Calculated properties

At the rev-vdW-DF2 level, As substituting for Te (site 1 of 3) in Mo2SeTe3 (P3m1) (under +1.5% of biaxial strain in the (0001) plane, 8.33% As) shows a lattice parameter a of 3.528 angstrom, a c lattice constant of 13.33 angstrom, an avg. dopant–NN distance (3 neighbors) of 2.540 angstrom and a ΔV_atom/V_atom of -2.627 %. According to r2SCAN, the point defect V_Si^× (next to 3 Mo, 5 Si and 2 W) in W2MoSi6 (C222) (relative to the pure elements, supercell of 36 atoms) has an E_f of 1.0 eV. According to LDA, a Li3Ga2AlO6(100) slab (C2/m) (d_slab = 8.6 Å) has a surface energy of 1.9 J/m2. At the PBEsol level, cadmium indium selenide (CdIn2Se4) (P-42m) shows a calculated largest eigenvalue gap in the neighborhood of the Fermi level of 0.867 eV and a calculated E_LUMO − E_HOMO of 0.867 eV. As measured, it has a band gap of 1.55 eV (photocurrent spectral response in a photoelectrochemical cell). According to SevenNet-l3i5 (machine-learned potential), a wurtzite cadmium telluride(10-10) slab (P6_3mc) (d_slab = 8.1 Å) has a surface energy of 0.2 J/m2. At the PBE level, thortveitite-type indium germanate (C2/m) shows a mean nearest-neighbour (NN) distance of germanium for a coordination number of 4 of 1.771 angstrom. At the PBE level, a neutral P-on-Al antisite (next to 4 P) in B3Al3P5As (Pmm2) (24-atom cell) shows an average nearest-neighbor outward relaxation at the defect site of 0.031 angstrom and a largest host-atom relaxation distance of 0.046 angstrom. At the LDA level, a 2D form of ordered Mg0.5Cd0.5Cl2 (C2/m) (1-layer slab) shows a calculated band gap Eg of 4.0 eV. According to HSE06@PBE, ordered Sn0.5Ge0.5O2 (P2_1/c) has a calculated band gap Eg of 2.0 eV. According to HSE06, Mg2STe (Cm) has a calculated band gap Eg of 2.7 eV. At the mBJ level, Cd4S2SeTe (Pm) shows a CBM effective mass of 0.21 m_0. According to PBEsol+D3(BJ), an InCu3O2(0001) slab (R-3m) (d_slab = 6.5 Å) has a calculated band gap Eg of 0.9 eV.